Computed values

trigonal Ti3S5Se [P3m1, trigonal] by HSE06+D3(BJ) => V/N 18 Å³ per atom
orthorhombic TiPd2 [Immm, orthorhombic] by PET-MAD-S 1.6 (machine-learned potential) (remark: doubtful: it relaxed to a cell whose proportions differ from the given one's by over 8%) => V/N 15 Å³ per atom
C54 TiSi2, -3.6% equibiaxial strain in (001) by MACE-MPA-0 (machine-learned potential) => V/N 13 Å³ per atom [observed: unstrained TiSi2 (Fddd): volume 14.14 Å³/atom (diffraction)]
rhombohedral RbK2ScCl6 [R-3, rhombohedral], uniaxially strained by +1% along [11-20] by DFT-LDA => V/N 29 Å³ per atom
orthorhombic RuCuAl [Cmcm, orthorhombic] by MACE-MPA-0 (machine-learned potential) => V/N 13 Å³ per atom
monoclinic Zr2CoSi2 [C2/m, monoclinic], uniaxially strained by -0.8% along [010] by HISS => V/N 16 Å³ per atom
tetragonal Mg2ZnO3 [I4/mmm, tetragonal] by rigid-ion Morse (force field) => V/N 9 Å³ per atom
rhombohedral Zn7S2Te5 [R3m, rhombohedral] by Stillinger-Weber (force field) => V/N 26 Å³ per atom